Simulation summary

| crystal | space group | case | theory | remark | result | measured |
|---|---|---|---|---|---|---|
| full-Heusler LiPd$_2$Ge | - | - | LDA | - | bulk modulus 156 GPa | - |
| cadmium germanium nitride (CdGeN$_2$) | R$\bar{3}$m | - | GGA-PBEsol | without LO-TO splitting | highest zone-center phonon frequency 595 cm-1 | - |
| CaCd$_2$P$_2$ (calcium cadmium phosphide) | P$\bar{3}$m1 | biaxially strained by +2.4% in the (0001) plane | GW (G₀W₀@PBE) | - | calculated band gap 1.05 eV | unstrained CaCd2P2 (P-3m1): band gap = 1.58 eV (powder, photoluminescence) |
| GaAl2P3 | I-4m2 | - | GGA-PBE | - | formation energy -0.57 eV/atom | - |
| cooperite (platinum(II) sulfide) | - | biaxially strained by -1.5% in the (001) plane | PET-OMat-S (machine-learned potential) | - | volume 18.7 Å³/atom | unstrained PtS (P42/mmc): volume = 18.36 Å³/atom (diffraction) |
| titanium orthosilicate (TiSiO$_4$) | F$\bar{4}$3m | - | GGA-PBEsol | without LO-TO splitting | highest zone-center phonon frequency 1071 cm-1 | - |
| Ti-W-Mo-Ni compound TiWMoNi | F$\bar{4}$3m | - | PET-OMat-S (machine-learned potential) | - | formation energy -0.05 eV/atom | - |
| layered LiRhO$_2$ | - | - | GGA-PBE | - | mean electron effective mass 1.11 m_e | - |
| Sc$_2$InN$_3$ (scandium indium nitride) | P$\bar{3}$m1 | - | GGA-PBE | - | mean electronic relative permittivity 9.359; long-wavelength refractive index (mean over directions) 3.059; birefringence (extraordinary less ordinary index) -0.060 | - |
| BaMg$_2$Sb$_2$ (barium magnesium antimonide) | P$\bar{3}$m1 | biaxially strained by -0.8% in the (0001) plane | HSE06@PBE | - | calculated smallest direct gap 2.209 eV | - |
| Li8SeO3 | Pm-3m | - | GGA-PBEsol | - | elastic Debye temperature 578.9 K | - |
| Rb$_2$O$_6$IBr | R3m | - | GGA-PBEsol | - | transverse speed of sound in a polycrystal 1.866 km/s; elastic Debye temperature 235.2 K | - |
| fluorite-type nickel disilicide | - | at p = 8 GPa | GGA-PBE | without LO-TO splitting | highest zone-center phonon frequency 348 cm-1 | - |
| CsRb3I4 | Pm-3m | - | GGA-PBEsol | - | hole mass (harmonic mean over directions) 1.046 m_e; shear modulus (Hill average) 4.97 GPa; Young's modulus (Hill average) 12.92 GPa; highest zone-centre vibration of the computed cell 81.61 cm⁻¹; energy of mixing from RbI and CsI in the Fm-3m structure 6.577 meV/atom; Poisson's ratio (Hill average) 0.299 | - |
| Li-Pd compound LiPd | P$\bar{6}$m2 | - | r²SCAN | doubtful | resistivity from phonons at 300 K (in the basal plane) 2.299 μΩ cm; electron-phonon coupling constant λ 0.113 | - |
| RbO$_3$Cl | R3m | - | WC | - | calculated band gap 4.61 eV | - |